1. Ti-Pd-Ag compound Ti2Pd3Ag in No. 123: EAM (force field) c44 54.90 GPa, Hill-averaged Poisson ratio 0.379, longitudinal wave velocity of the polycrystalline aggregate 4.407 km/s, shear sound speed (polycrystalline) 1.949 km/s, Debye temperature derived from elastic moduli 257.9 K
2. Zn7S2Te5 in R3m: Stillinger-Weber (force field) c44 24.76 GPa, Hill-averaged Poisson ratio 0.329
3. Fe2Pt5Ni3 in P4/mmm: PET-OMat-S (machine-learned potential) c44 104.5 GPa, Hill-averaged Poisson ratio 0.273, longitudinal wave velocity of the polycrystalline aggregate 4.181 km/s, shear sound speed (polycrystalline) 2.337 km/s, Debye temperature derived from elastic moduli 324.6 K
4. Nb-V-W compound NbV4W5 in No. 123: SevenNet-0 (machine-learned potential) c44 20.86 GPa, Hill-averaged Poisson ratio 0.434, longitudinal wave velocity of the polycrystalline aggregate 4.543 km/s, shear sound speed (polycrystalline) 1.550 km/s, Debye temperature derived from elastic moduli 211.2 K
5. Co-Pt-Ni compound CoPt2Ni3 in No. 164: EAM (force field) c44 57.41 GPa, Hill-averaged Poisson ratio 0.355, longitudinal wave velocity of the polycrystalline aggregate 4.355 km/s, shear sound speed (polycrystalline) 2.066 km/s, Debye temperature derived from elastic moduli 300.5 K
6. tI32-BaGe3: MACE-MPA-0 (machine-learned potential) c44 20.86 GPa, Hill-averaged Poisson ratio 0.294, longitudinal wave velocity of the polycrystalline aggregate 3.582 km/s, shear sound speed (polycrystalline) 1.936 km/s, Debye temperature derived from elastic moduli 218.8 K; vs measured: Debye temperature 266 K (polycrystal, calorimetric, normal-state heat capacity)
7. Ni-Cu-Al compound Ni3Cu3Al2 in No. 156: PET-OMat-S (machine-learned potential) c44 57.45 GPa, Hill-averaged Poisson ratio 0.323
8. ordered Cd0.5Zn0.5Te in No. 156: r²SCAN c44 15.32 GPa, Hill-averaged Poisson ratio 0.318, longitudinal wave velocity of the polycrystalline aggregate 3.462 km/s, shear sound speed (polycrystalline) 1.790 km/s, Debye temperature derived from elastic moduli 188.8 K
9. Co-Ag-Al compound Co2AgAl in No. 156: PET-OMat-S (machine-learned potential) c44 49.33 GPa, Hill-averaged Poisson ratio 0.342, longitudinal wave velocity of the polycrystalline aggregate 5.119 km/s, shear sound speed (polycrystalline) 2.507 km/s, Debye temperature derived from elastic moduli 351.0 K
10. As1 F5 K2 O1 in No. 107: r²SCAN c44 11.15 GPa, Hill-averaged Poisson ratio 0.300, longitudinal wave velocity of the polycrystalline aggregate 3.423 km/s, shear sound speed (polycrystalline) 1.831 km/s, Debye temperature derived from elastic moduli 245.5 K
11. scheelite ZrGeO4: HSE06 c44 80.46 GPa, Hill-averaged Poisson ratio 0.312, longitudinal wave velocity of the polycrystalline aggregate 7.745 km/s, shear sound speed (polycrystalline) 4.051 km/s, Debye temperature derived from elastic moduli 618.2 K
12. hafnium platinum nickel silicide Hf2PtNiSi2 in No. 160: MACE-MPA-0 (machine-learned potential) c44 63.78 GPa, Hill-averaged Poisson ratio 0.329, longitudinal wave velocity of the polycrystalline aggregate 4.917 km/s, shear sound speed (polycrystalline) 2.482 km/s, Debye temperature derived from elastic moduli 319.6 K
13. Pt-Pd-Zn compound Pt3Pd2Zn4 in No. 164: PET-MAD-S 1.6 (machine-learned potential) c44 39.54 GPa, Hill-averaged Poisson ratio 0.391, longitudinal wave velocity of the polycrystalline aggregate 3.891 km/s, shear sound speed (polycrystalline) 1.646 km/s, Debye temperature derived from elastic moduli 228.4 K
14. Mg-Y-Cu-Zn compound Mg3Y3CuZn2 in No. 189: PET-OMat-S (machine-learned potential) c44 38.46 GPa, Hill-averaged Poisson ratio 0.334, longitudinal wave velocity of the polycrystalline aggregate 4.362 km/s, shear sound speed (polycrystalline) 2.176 km/s, Debye temperature derived from elastic moduli 258.4 K
15. As4 Hg1 In4 Se1 in No. 160: PET-OMat-S (machine-learned potential) c44 20.36 GPa, Hill-averaged Poisson ratio 0.288
16. InVO4 in I41/a: r²SCAN c44 32.02 GPa, Hill-averaged Poisson ratio 0.382, longitudinal wave velocity of the polycrystalline aggregate 6.216 km/s, shear sound speed (polycrystalline) 2.718 km/s, Debye temperature derived from elastic moduli 410.9 K
17. In2CS in P-4m2: HSE06 c44 46.76 GPa, Hill-averaged Poisson ratio 0.300, longitudinal wave velocity of the polycrystalline aggregate 5.097 km/s, shear sound speed (polycrystalline) 2.724 km/s, Debye temperature derived from elastic moduli 330.3 K
18. ZrPtZn2 in F-43m: PBEsol c44 58.12 GPa, Hill-averaged Poisson ratio 0.413
19. cesium platinum fluoride CsPtF6 in No. 166: PET-MAD-S 1.6 (machine-learned potential) c44 1.57 GPa, Hill-averaged Poisson ratio 0.351, longitudinal wave velocity of the polycrystalline aggregate 2.275 km/s, shear sound speed (polycrystalline) 1.089 km/s, Debye temperature derived from elastic moduli 138.2 K
20. Mg-Ni-In compound Mg3Ni2In2 in No. 166: PET-OMat-S (machine-learned potential) c44 24.42 GPa, Hill-averaged Poisson ratio 0.323, longitudinal wave velocity of the polycrystalline aggregate 4.282 km/s, shear sound speed (polycrystalline) 2.192 km/s, Debye temperature derived from elastic moduli 279.1 K
21. palladium manganese sulfide Pd3MnS4 in No. 84: MACE-MPA-0 (machine-learned potential) c44 14.77 GPa, ω_max(Γ) of the simulation cell 360.4 1/cm, Hill-averaged Poisson ratio 0.383, longitudinal wave velocity of the polycrystalline aggregate 4.942 km/s, shear sound speed (polycrystalline) 2.156 km/s, Debye temperature derived from elastic moduli 275.3 K
22. Ge1 O8 Sc1 Si1 Ta1 in No. 119: PBEsol c44 97.06 GPa, ω_max(Γ) of the simulation cell 1005 1/cm, alloy formation enthalpy from the I-4m2 parent compounds ScSi2TaO8 and ScGe2TaO8 7.543 meV atom⁻¹, Hill-averaged Poisson ratio 0.308, longitudinal wave velocity of the polycrystalline aggregate 7.754 km/s, shear sound speed (polycrystalline) 4.087 km/s
23. Fe6 Ge2 Si1 in No. 189: SevenNet-0 (machine-learned potential) c44 53.77 GPa, Hill-averaged Poisson ratio 0.362, longitudinal wave velocity of the polycrystalline aggregate 5.109 km/s, shear sound speed (polycrystalline) 2.375 km/s, Debye temperature derived from elastic moduli 344.2 K
24. La2AsSb in P63/mmc: MACE-MPA-0 (machine-learned potential) c44 38.93 GPa, Hill-averaged Poisson ratio 0.244, longitudinal wave velocity of the polycrystalline aggregate 3.934 km/s, shear sound speed (polycrystalline) 2.289 km/s, Debye temperature derived from elastic moduli 235.8 K